| Compound | Space group | Case | Theory | Remark | Result | measured |
|---|---|---|---|---|---|---|
| Sn2NiCu2Ag3 | Pm | - | PET-OMat-S (machine-learned potential) | - | bulk modulus 87 GPa | - |
| W2Ta2GeSi7 | Pm | - | DFT-LDA | doubtful: it includes the strain energy of another functional's geometry | heat of formation -0.41 eV atom⁻¹ | - |
| La2SSe2 | P-6m2 | under biaxial strain of -1.5% in the (10-10) plane | GGA-PBE | - | unit-cell edge length c 9.296 Å; crystallographic density Dx 4.491 g/cm³; ⟨dNN⟩ 2.900 Å; shortest center-to-vertex distance in the La coordination polyhedron 2.676 Å; distance from lanthanum to the furthest atom in its first coordination sphere 3.163 Å; εzz (z normal to the (10-10) plane) 1.548 % | - |
| trigonal Cs3Sb2Br9 | P-3m1 | +2% uniaxial deformation along [1-100] | GGA-PBE | - | lattice constant a 8.262 Å; unit-cell edge length c 9.902 Å; crystallographic density Dx 3.912 g/cm³; ⟨dNN⟩ 3.040 Å; distance from cesium to the furthest atom in its first coordination sphere 4.196 Å; mean ε_trans -0.523 % | unstrained Cs3Sb2Br9 (trigonal layered halide perovskite, P-3m1): a = 7.896, c = 9.699 Å (synchrotron powder XRD) |
| InScY2N4 | I-4m2 | under biaxial strain of +4.5% in the (001) plane | GGA-PBE | - | average electron effective mass 0.37 mₑ | - |
| Al3NiPtRu | P4mm | - | GGA-PBEsol | doubtful: it includes the strain energy of another functional's geometry | heat of formation -0.78 eV atom⁻¹ | - |
| anatase TiO2 | I41/amd | - | HSE | - | calculated lowest direct bandgap 3.990 eV | smallest direct gap 3.5 eV (anatase) |
| P2-NaCoO2 | P63/mmc | - | MACE-MPA-0 (machine-learned potential) | - | energy relative to the R-3m phase 0.37 meV atom⁻¹ | - |
| HfO2 | P42/nmc | pressure: 6 GPa | DFT-LDA | - | volumetric strain -2.493 % | - |
| In3AlGa4As8 | R3m | - | DFT-LDA | doubtful: the k-mesh, or the interpolation on it, may be too coarse | bulk modulus 63 GPa | - |
| WOSe | P-6m2 | -1.5% uniaxial strain along [0001] | rev-vdW-DF2 | without LO-TO splitting | highest-frequency Γ mode without LO–TO splitting 672 cm^-1 | - |
| ordered Ga0.75Al0.25N | Cm | - | GGA-PBEsol | - | direction-averaged hole mass mh (harmonic mean) 0.495 mₑ | - |
| CsSnCl2Br | P4/mmm | +3% biaxial strain in the (001) plane, other dimensions held | GGA-PBEsol | doubtful | elastic strain energy 12.47 meV atom⁻¹ | - |
| InTe | P63/mmc | - | GGA-PBE | - | crystallographic density Dx 6.468 g/cm³; ⟨dNN⟩ 3.150 Å; lattice constant a 4.328 Å; unit-cell edge length c 7.672 Å; minimum pair distance r_min around In sites 3.150 Å | InTe (I4/mcm): density 6.29 g/cm³ (298 K) |
| NbTi3C4 | P-43m | +2% uniaxial deformation along [110] | SevenNet-l3i5 (machine-learned potential) | - | volume 13.6 Å³ per atom | - |
| ordered Hf0.5Zr0.5O2 | P-4m2 | - | GW (G0W0@LDA) | - | calculated bandgap energy 6.05 eV | - |
| AlCoMnNb | F-43m | under biaxial strain of -1.5% in the (001) plane | DFT-LDA | without LO-TO splitting | highest-frequency Γ mode without LO–TO splitting 361 cm^-1 | - |
| CdZnSe2 | P-4m2 | +3% biaxial strain in the (001) plane | r²SCAN | doubtful: the result may have an error that comes from the set-up or the analysis | direction-averaged hole mass mh (harmonic mean) 0.364 mₑ | - |
| AlNi2O4 | Fd-3m | - | r²SCAN | - | heat of formation -1.86 eV atom⁻¹ | - |
| SnHfS4 | Pc | - | GGA-PBEsol | - | crystallographic density Dx 5.935 g/cm³; ⟨dNN⟩ 2.535 Å; lattice constant a 5.956 Å; lattice constant b 6.296 Å; unit-cell edge length c 6.357 Å; interaxial angle β in the conventional cell 93.00 ° | - |
| SnGeSi2O8 | P3 | at 2 GPa | HSE06@PBE | - | calculated bandgap energy 4.92 eV | - |
| PdTh | Pnma | under biaxial strain of +1.5% in the (001) plane | SevenNet-0 (machine-learned potential) | - | elastic strain energy 1.074 meV atom⁻¹; mean biaxial stress (tension positive) 0.444 GPa | - |
| PbCaF4 | R-3m | - | DFT-LDA | - | volume 14.4 Å³ per atom | - |
| ordered Si0.5Ge0.5 | P3m1 | strained +2.25% in shear between [1-100] and [0001] | GW (G0W0@PBE) | doubtful: the k-points may have missed a band edge, or a crossing of bands | calculated bandgap energy 0.71 eV | Si0.5Ge0.5 (alloy, amorphous): optical gap 1.45 eV (film, hydrogenated a-Si,Ge:H, about 50 at.% Ge, glow discharge, Tauc plot) |